At the a hybrid's calculation of manganese's light (HSE06 ΔSCF on r2SCAN+U's structure, scaled to measurement) level, Mg$_2$ZnO$_3$ (No. 164) shows an emission energy E$_{em}$ of Mn²⁺ of 1.737 eV.
At the r2SCAN level, MnCo$_2$Al$_4$ (No. 166) shows a modulus of elasticity in shear of 92 GPa and an E-modulus of 227 GPa.
At the r2SCAN+rVV10 level, a (20$\bar{2}$3) slab of Ti$_4$SiN$_3$ (No. 194) shows an E$_{surf}$ of 2.27 J/m^2.
According to r2SCAN+rVV10, barium zincate (No. 152) has a magnetic moment per atom of 0.00 μ_B/atom.
At the r2SCAN level, a (10$\bar{1}$1) slab of silver tantalate (No. 167) (remark: may be polar) shows an E$_{surf}$ of 1.36 J/m^2.
According to r2SCAN+rVV10, a (0001) slab of InSb$_2$Se$_3$ (No. 164) has an E$_{surf}$ of 0.14 J/m^2.
At the r2SCAN level, Sc$_4$AsS$_3$ (No. 166) shows a formation energy of -1.99 eV per atom.
At the r2SCAN+rVV10 level, a (100) slab of Tl$_2$PbSb (No. 57) shows an E$_{surf}$ of 0.41 J/m^2.
According to r2SCAN+rVV10, CsLuZnSe$_3$ (No. 63) has a crystallographic density D$_x$ of 5.88 g/cm^3, an energy relative to competing phases of -32 meV/atom and a cohesion energy of 4.15 eV per atom.
According to r2SCAN, U3Fe6Ge2 (Im-3m) has a bulk modulus B$_0$ of 96 GPa.
At the r2SCAN level, a (110) slab of NbMoC (No. 43) shows an E$_{surf}$ of 2.85 J/m^2.
According to PBEsol, Zr5C3N2 (R-3m) has a formation energy of -1.36 eV per atom.